Computed values

crystal & space group & system & functional & computed E_gap [eV] & experiment \\
\hline
AsPRu & Pmn2₁, #31 & - & DFT-r2SCAN & 0.51 & AsPRu (phase not stated): optical gap = 0.8 eV (298 K, approximate, sintered powder, diffuse reflectance) \\
(112̄0) Ca₂IN surface & R3̄m, #166 & t_film = 7.5 Å & HSE06@PBE & 2.27 & - \\
In3Se2S & Cm & - & DFT (LDA) & 0.26 & - \\
(010) monoclinic Ba₂BiO₆Ta surface & - & t_film = 6.1 Å & DFT-r2SCAN & 3.41 & Ba2BiO6Ta (R-3): band gap = 3.2 eV (film, 40 nm, optical absorption) \\
chalcopyrite AgGaS2 & I-42d & (110) surface, 6.1 Å film & DFT-PBE & 1.88 & bulk AgGaS2 (I-42d): band gap = 2.64 eV (300 K, direct, absorption) \\
Cu₂HfIn₂O₈Sn & Imm2, #44 & - & rSCAN & 0.00 & - \\
(010) GeSb₂Se₂SnTe₃ surface & Cm, #8 & t_film = 8.9 Å & rSCAN & 0.00 & - \\
CdI2-type tin diselenide & - & - & RPBE+D3 & 0.42 & band gap = 1.02 eV \\